First-principles data

MgY4ScIr2 in R-3m, No. 166 was studied in PET-OMat-S (machine-learned potential), where its formation energy equals -0.35 eV/atom.
Within PBEsol, GeBiSbSe4 in I-4m2 is found to have a density of 6.478 g/cm³, a mean distance to the nearest neighbour of 2.806 Å, a lattice constant a of 5.709 Å, a lattice constant c of 11.31 Å and a mean distance from the Se site to its first shell of neighbours of 2.851 Å.
Within LDA, AlB5P6 in Amm2, No. 38 (at 3 GPa) is found to have a volume of 15.1 Å³/atom.
Measurements on unstrained WB (I41/amd) find a volume of 10.27 Å³/atom (diffraction). alpha-WB (-4.5% uniaxial strain along [001]) was studied in PBEsol, where its volume equals 10.1 Å³/atom.
Within MACE-MPA-0 (machine-learned potential), Hf3SnO8 in P-1, No. 2 is found to have an energy relative to the C222 order of -3.301 meV/atom.
Within PBE+D3(BJ), Na3BiSe3 in P213, No. 198 (at 1 GPa) is found to have a hole mass (harmonic mean over directions) of 1.832 m_e.
Within PBEsol, FePtPdNi in Pmmm, No. 47 (-2% uniaxial strain along [001]) is found to have a magnetic moment of 1.18 μB/atom.
Al8P2Bi3Sb3 in P3m1 was studied in r2SCAN, where its volume equals 28.0 Å³/atom.